DFT results

| Formula | Symmetry | Case | Method | Remark | Result | measured |
|---|---|---|---|---|---|---|
| MgZrIrGa | F-43m | - | DFT (r2SCAN) | - | compression modulus 152 GPa | - |
| BaS | R3m | - | hybrid DFT (HSE06) | - | calculated bandgap energy 3.21 eV | BaS (rock salt, Fm-3m): band gap = 3.8 eV |
| PtTe₅ | Cmmm | - | r2SCAN+rVV10 | - | minimum optical phonon frequency ω_min at the Γ point (imaginary modes negative) 40.26 cm-1 | - |
| W (tungsten) | Cccm | - | SOGGA | - | cell volume per atom 16.0 Å^3/atom | W (Im-3m): volume = 15.85 Å³/atom (diffraction) |
| Y3InS6 | R3 | - | DFT-PBEsol | - | orientationally averaged effective hole mass (harmonic average) 0.651 m₀; modulus of rigidity (Hill average) 22.97 GPa; Hill-averaged Young's modulus 62.60 GPa; C11 112.4 GPa; C12 70.06 GPa | - |
| Pt₃Se₈ | R-3 | - | vdW-DF2 | - | ΔEf -0.13 eV atom⁻¹ | - |
| Mg₆ZnO₇ | I4/mmm | (110) in-plane biaxial strain of +2.4% | DFT (r2SCAN) | - | average lattice thermal conductivity at 300 K 16.25 W m-1 K-1; lattice thermal conductivity κ⊥ (normal to c) at 300 K 19.49 W m-1 K-1; orientation-averaged phonon thermal conductivity at 300 K for isotopically pure material 16.86 W m-1 K-1 | - |
| Al4Se3S | Cm | - | DFT (LDA) | - | cell volume per atom 23.2 Å^3/atom | - |
| SrFeCoSi2 | I-4m2 | +0.75% biaxial strain in the (001) plane | DFT (LDA) | - | mean density of states in a window of roughly ±0.2 eV centred on EF 0.575 states/eV per atom | - |
| Al5N2P3 | R3m | -0.8% uniaxial strain along [11-20] | DFT-PBEsol | without LO-TO splitting | highest phonon wavenumber at q = 0 (without LO–TO splitting) 697 cm-1 | - |
| SrCaO₄ | C2 | - | DFT-PBEsol | - | electron effective mass 1.15 m₀ | - |
| Nb3Ru4Cu | I4/mmm | -3.6% biaxial strain in the (001) plane | DFT (r2SCAN) | doubtful | mean density of states in a window of roughly ±0.2 eV centred on EF 0.349 states/eV per atom | - |
| Sn4Si3C | P3m1 | +2.25% biaxial strain in the (0001) plane | GFN1-xTB (tight binding) | without LO-TO splitting | highest phonon wavenumber at q = 0 (without LO–TO splitting) 542 cm-1 | - |
| Cs₂TlVSe₄ | I-42m | under an applied pressure of 2 GPa | DFT-PBEsol | without LO-TO splitting | highest phonon wavenumber at q = 0 (without LO–TO splitting) 388 cm-1 | - |
| defect zinc-blende Si₃P₄ | - | (110) in-plane biaxial strain of -0.75% | DFT-PBEsol | - | E(ε) − E(0) 1.156 meV atom⁻¹; average in-plane stress (σxx + σyy)/2 (tensile > 0) -1.348 GPa | - |
| K₂Zn₂AsSb | P-6m2 | - | PBE0 | - | cell volume per atom 29.3 Å^3/atom | - |
| TiCoAl₅ | P4/mmm | - | hybrid DFT (HSE06) | - | C33 256.8 GPa; C44 74.29 GPa; Poisson's ratio νH in the Hill approximation 0.235; vL (polycrystal) 7.771 km s⁻¹; vt (polycrystal) 4.571 km s⁻¹; Debye temperature ΘD from the average sound velocity 612.1 K | - |
| Mg₂HgZn₂Se₅ | I-4m2 | under an applied pressure of 1.5 GPa | hybrid DFT (HSE06) | - | calculated Eg (direct) 1.988 eV | - |
| BeOsPb | I4mm | - | DFT (LDA) | - | ΔEf 0.37 eV atom⁻¹ | - |
| InAl2GaAsBi3 | Pm | - | DFT (r2SCAN) | - | cell volume per atom 31.1 Å^3/atom | - |
| Si₂ZrTiO₈ | Imm2 | - | hybrid DFT (HSE06) | - | calculated bandgap energy 3.71 eV | - |
| Ba₂TlSbO₆ | I4/m | under an applied pressure of 8 GPa | HSE12s+SOC | - | calculated bandgap energy 2.28 eV | - |
| Nb₂PdSi₂ | Immm | uniaxial [100] strain of -0.75% | hybrid DFT (HSE06) | without LO-TO splitting | highest phonon wavenumber at q = 0 (without LO–TO splitting) 499 cm-1 | - |
| RbLiCdS₂ | I-4m2 | - | DFT (r2SCAN) | - | lattice constant a 4.197 Å; c-axis lattice parameter 13.86 Å; density 3.659 g/cm^3; average distance from each atom to its closest neighbor 2.755 Å | - |